Calculated properties

crystal & space group & case & functional & remark & result & lab value \\
\hline
tetragonal LiFePO4 & I-4 & alternating spin-up and spin-down (001) planes & GGA-PBEsol & - & net magnetic moment 0.00 μB per atom & LiFePO4 (orthorhombic olivine, Pnma): saturation moment per atom 0.6286 μB (single crystal, in a saturating field, 5 K, pulsed-field magnetization) \\
WS2 & - & two-dimensional (2D) nanosheet & MACE-MPA-0 (machine-learned potential) & without LO-TO splitting & highest zone-center phonon frequency 421 cm⁻¹ & - \\
monoclinic NbW3S2Se6 & Cm & biaxially strained by +1.6% in the (001) plane & GFN1-xTB (tight binding) & - & volume 18.4 Å³ per atom & - \\
MgCdTe2 & P-4m2 & +2.4% uniaxial strain along [001] & SevenNet-l3i5 (machine-learned potential) & without LO-TO splitting & highest zone-center phonon frequency 227 cm⁻¹ & - \\
alpha-Bi2SeO5 & - & under uniaxial strain of +1% in the [001] direction & PBE+D3(BJ) & - & lattice constant a 11.33 Å; lattice constant b 16.37 Å; lattice constant c 5.579 Å; density 7.410 g/cm³; mean distance to the nearest neighbour 1.959 Å; shortest distance from Se to its first shell of neighbours 1.717 Å & Bi2SeO5 (Aem2): a = 11.425, b = 16.244, c = 5.487 Å (293 K, diffraction, on the paper's own axes) \\
cubic CoCuAl & F-43m & biaxially strained by +0.5% in the (111) plane & GGA-PBE & - & volume 14.2 Å³ per atom & - \\
orthorhombic IrNi5Cu2Al8 & Cmmm & under uniaxial strain of -2.4% in the [100] direction & GGA-PBE & - & density of states within about 0.4 eV of the Fermi level 0.360 states/eV per atom & - \\
TiSn2Se6 & - & sheet & GGA-PBE & - & lattice constant a 3.715 Å; lattice constant b 20.01 Å; mean distance to the nearest neighbour 2.645 Å; height between the outermost atoms 3.245 Å; shortest distance from Sn to its first shell of neighbours 2.702 Å; longest distance from Sn to its first shell of neighbours 2.778 Å & - \\
trigonal MgZn5O6 & P31m & +2% biaxial strain parallel to (10-10), zero out-of-plane strain & GGA-PBEsol & - & calculated band gap 0.98 eV & - \\
ThRh2 & P63/mmc & at 3 GPa & GGA-PBEsol & - & volume 18.1 Å³ per atom & ThRh2 (P63/mmc) at ambient pressure: volume 18.09 Å³/atom (diffraction) \\
GaSbI & P-3m1 & - & vdW-DF-C09 & - & density of states within about 0.2 eV of the Fermi level 0.386 states/eV per atom & - \\
orthorhombic ordered W0.75Mo0.25Se2 & Pmm2 & +1.5% biaxial strain parallel to (010), zero out-of-plane strain & vdW-DF & doubtful & mean electron effective mass 0.76 electron masses & - \\
Na2OsO4 & P-62m & - & GGA-PBE & - & formation energy -1.36 eV per atom & - \\
cubic TlO4Cl & F-43m & biaxially strained by +2.25% in the (110) plane & SevenNet-l3i5 (machine-learned potential) & - & energy relative to the unstrained cell 1.154 meV/atom; mean in-plane stress, positive in tension 0.404 GPa & - \\
triclinic Cs4CaCo3F12 & P1 & - & r²SCAN & - & net magnetic moment 0.15 μB per atom & - \\
cubic Mg3Sb2 & Pn-3m & - & LDA & - & formation energy -0.24 eV per atom & Mg3Sb2 (P-3m1): formation enthalpy -68 kcal/mol \\
Ga4Sb3As & Cm & +2% biaxial strain in the (001) plane & GGA-PBE & - & energy relative to the unstrained cell 5.934 meV/atom; mean in-plane stress, positive in tension 1.711 GPa & - \\
orthorhombic Ta2NbN3 & Pmm2 & uniaxial ε_[010] = +3%, ε_⊥ = 0 & GGA-PBE & - & calculated band gap 0.00 eV & - \\
tetragonal V13Ni3 & P4/mmm & - & MACE-MPA-0 (machine-learned potential) & - & elastic constant C44 62.74 GPa; Poisson's ratio (Hill average) 0.369; longitudinal speed of sound in a polycrystal 6.358 km/s; transverse speed of sound in a polycrystal 2.897 km/s; elastic Debye temperature 414.4 K & - \\
hexagonal ordered W0.5Mo0.5S2 & P-6m2 & biaxially strained by -2% in the (0001) plane & PBE+D3(BJ) & - & lowest optical phonon at the zone centre (negative if imaginary) 34.62 cm⁻¹; mean electronic relative permittivity 12.06 & - \\
MnBi & P63/mmc & -1.2% biaxial strain in the (0001) plane & GGA-PBEsol & - & strain normal to the (0001) plane 1.070 % & - \\
filled skutterudite LaRu4As12 & - & - & PET-OMAD-S (machine-learned potential) & - & lowest optical phonon at the zone centre (negative if imaginary) 45.82 cm⁻¹ & - \\
rhombohedral ordered Sn0.125Si0.375Ge0.5 & R3m & biaxially strained by -1.5% in the (0001) plane & LDA & - & density of states within about 0.2 eV of the Fermi level 0.078 states/eV per atom; energy relative to the unstrained cell 5.219 meV/atom; mean in-plane stress, positive in tension -2.468 GPa & - \\
tetragonal LaCuOS & P4/nmm & biaxially strained by +2% in the (001) plane & PET-OMAD-S (machine-learned potential) & - & energy relative to the unstrained cell 5.833 meV/atom; mean in-plane stress, positive in tension 2.945 GPa & - \\